crystal & space group & system & theory & remark & result & lab value \\
\hline
GeSi$_{2}$O$_{6}$ & C222 & - & PET-OMAD-S (machine-learned potential) & - & cell volume per atom 14.7 Å^3/atom & - \\
MgCoO$_{2}$ & P3m1 & cell parameters taken from MgMnO$_{2}$ & PBE & - & magnetic moment per atom 0.75 μB per atom & - \\
Mn6ZnGeC2 & P4/mmm & - & r²SCAN & - & near-Fermi-level density of states (DOS, window half-width ≈ 0.2 eV) 0.566 states/eV per atom; electron spin polarization in an energy window around E$_{F}$ -27.05 %; largest atomic spin magnetic moment 2.472 μB & - \\
MoSSe & P3m1 & ε$_{biax}$ = +3% in the (0001) plane, all other strains zero & PBE+rVV10L & - & calculated energy gap 0.22 eV & MoSSe (P3m1): band gap = 1.96 eV (film, 1 layer, 13 K, scanning tunnelling spectroscopy) \\
K2CaTiO4 & Pmm2 & - & PBEsol & doubtful: the gap is so narrow that the bands may be inverted & reciprocal of the direction-averaged inverse hole effective mass 1.906 m_0 & - \\
Co$_{3}$Al & P$\bar{3}$m1 & -3% axial strain in the [11$\bar{2}$0] direction & PBE & - & calculated energy gap 0.00 eV & - \\
Ge$_{2}$HfTiO$_{6}$ & Amm2 & - & r²SCAN & - & formation energy -2.49 eV atom⁻¹ & - \\
K$_{3}$Ag$_{3}$Bi$_{2}$ & P$\bar{6}$m2 & - & r2SCAN+D3(BJ) & - & cell volume per atom 30.4 Å^3/atom & - \\